First-principles data

| compound | symmetry | system | measured | theory | remark | result |
|---|---|---|---|---|---|---|
| SnGeSi2O8 | C2 | - | - | PW91 | - | computed bandgap energy 3.47 eV |
| KBiSn2O6 | P4/mmm | - | - | MACE-MPA-0 (machine-learned potential) | - | elastic constant C44 64.74 GPa; ν_H 0.278; aggregate compressional wave velocity V_P 5.846 km s⁻¹; isotropic aggregate V_S 3.244 km s⁻¹; θ_D from elastic constants 449.4 K |
| Ge2SbAlTe5 | P3m1 | - | - | rVV10 | - | cell parameter a 4.259 Å; cell length c 17.07 Å; mass per unit volume 5.771 g/cm3; average nearest-neighbor distance ⟨d_NN⟩ 2.948 Å; d_min(Al–first shell) 2.833 Å; longest Al bond length in the first coordination shell 3.007 Å |
| TaWMoS6 | P3m1 | -0.75% biaxial strain in the (0001) plane | - | r2SCAN+D3(BJ) | - | volume 18.1 Å^3/atom |
| ScInO3 | R32 | - | - | DFT (PBE) | - | computed smallest valence-to-conduction band gap at the same k-point 3.053 eV |
| Sr2ScVO6 | P4/mmm | - | - | PET-OMAD-S (machine-learned potential) | - | volume 12.2 Å^3/atom |
| Au2PdInSn4 | P2/m | +0.75% biaxial strain parallel to (001) | - | DFT (r2SCAN) | - | cell parameter a 5.631 Å; b 4.402 Å; cell length c 7.706 Å; mass per unit volume 9.485 g/cm3; average nearest-neighbor distance ⟨d_NN⟩ 2.766 Å; d_min(Pd–first shell) 2.709 Å |
| CdZn3O4 | Pm | +1.5% biaxial strain parallel to (001) | - | DFT (PBE) | - | volume 13.6 Å^3/atom |
| β-gallium mononitride | - | - | - | DFT-LDA | - | relative energy vs. the wurtzite polymorph 5.52 meV atom⁻¹ |
| Sc7InN8 | P2/m | - | - | PET-OMat-S+D3(BJ) (machine-learned potential) | - | heat of formation -1.84 eV per atom |
| Ti2NbVO8 | Pmmm | - | - | DFT (r2SCAN) | doubtful: it includes the strain energy of another functional's geometry | heat of formation -3.06 eV per atom |
| GdPrNi12P7 | P-6 | - | - | PBE+U | - | cell parameter a 9.068 Å; cell length c 3.734 Å |
| HfTaC2 | R-3m | - | - | DFT (PBE) | - | average DOS within approximately ±0.2 eV of the Fermi level 0.282 states/eV per atom; mean magnitude of the group velocity on the Fermi surface 7.394 10⁵ m/s |
| V2CP | P4/mmm | - | - | DFT (PBEsol) | - | computed bandgap energy 0.00 eV |
| SnSiO4 | Cmmm | +3% biaxial strain parallel to (001) | - | GW (G0W0@LDA) | - | computed bandgap energy 3.73 eV |
| Li2HgV3O8 | P-1 | - | - | PBE+U | - | cell parameter a 5.974 Å; b 6.001 Å; cell length c 6.203 Å |
| Ru2Ir5Co5 | P3m1 | -2.25% biaxial strain in the (0001) plane | - | DFT (r2SCAN) | doubtful | strain energy per atom 27.21 meV atom⁻¹; ⟨σ_∥⟩ (tension positive) -15.93 GPa |
| In3GaAl2P6 | P3m1 | sheared by +2.25% between the [11-20] and [0001] axes | - | DFT (PBEsol) | - | computed bandgap energy 0.79 eV |
| InAlN2 | R3m | - | Al0.5In0.5N (alloy, wurtzite, P63mc): optical gap = 2.56 eV (film, sputtered on sapphire, degenerate n-type 10^20-10^21 cm-3, Burstein-Moss shifted) | HSE06@PBE | - | computed smallest valence-to-conduction band gap at the same k-point 1.789 eV |
| InAlPAs | P3m1 | - | - | PET-OMAD-S (machine-learned potential) | - | heat of formation -0.31 eV per atom |
| spinel trisilicon tetranitride | - | - | - | DFT (r2SCAN) | doubtful: it includes the strain energy of another functional's geometry | relative energy E_rel (reference: I-43d structure) 71.83 meV atom⁻¹ |
| Sc3Co2Ge3 | Cmcm | +2% biaxial strain parallel to (001) | unstrained Sc3Co2Ge3 (Cmcm): volume = 16.76 Å³/atom (diffraction) | MACE-MPA-0 (machine-learned potential) | - | volume 16.8 Å^3/atom |
| CsCl-type caesium auride | - | uniaxial [110] strain of -1% | - | DFT (PBE) | - | lowest ω_opt(Γ) (< 0 if imaginary) 46.02 cm⁻¹; one-third of the trace of the high-frequency dielectric tensor 5.003 |
| manganese monoselenide | P6_3/mmc | same cell size and shape as MnTe | - | DFT (PBE) | - | average nearest-neighbor distance ⟨d_NN⟩ 2.851 Å; average distance from the Se site to its 6 nearest neighbors 2.851 Å |
| diindium trisulfide | R-3m | - | In2S3 (tetragonal defect spinel, I41/amd): highest zone-centre phonon = 367 cm⁻¹ (Raman scattering) | PBE+D3(BJ) | without LO-TO splitting | top zone-centre optical mode 288 cm⁻¹ |
| CdSnTe2 | P4mm | - | - | r2SCAN+rVV10 | - | average DOS within approximately ±0.2 eV of the Fermi level 0.269 states/eV per atom; mean magnitude of the group velocity on the Fermi surface 5.355 10⁵ m/s |
| L11 PtCu | R-3m | +1% uniaxial strain along [0001] | - | WC | - | average DOS within approximately ±0.2 eV of the Fermi level 0.437 states/eV per atom; mean magnitude of the group velocity on the Fermi surface 7.288 10⁵ m/s |
| Ta2WCrN2 | P4mm | - | - | DFT (r2SCAN) | - | average DOS within approximately ±0.2 eV of the Fermi level 0.268 states/eV per atom |
| ReCuPt4Ga2 | R-3m | - | - | DFT (PBEsol) | - | volume 14.5 Å^3/atom |
| YCuOS | Pmm2 | - | - | DFT (PBEsol) | - | cell parameter a 3.818 Å; b 4.233 Å; cell length c 4.099 Å; mass per unit volume 5.026 g/cm3; average nearest-neighbor distance ⟨d_NN⟩ 2.157 Å; d_min(S–first shell) 2.320 Å |
| ScFeTe3 | Pm-3m | - | - | PET-OMat-S (machine-learned potential) | - | elastic constant C11 38.94 GPa; elastic constant C12 39.92 GPa; elastic constant C44 -10.56 GPa |
| InAlSb2 | P-4m2 | 2 GPa | - | DFT (r2SCAN) | - | cell parameter a 4.445 Å; cell length c 6.287 Å; mass per unit volume 5.152 g/cm3; average nearest-neighbor distance ⟨d_NN⟩ 2.692 Å; d_min(In–first shell) 2.785 Å; longest In bond length in the first coordination shell 2.785 Å |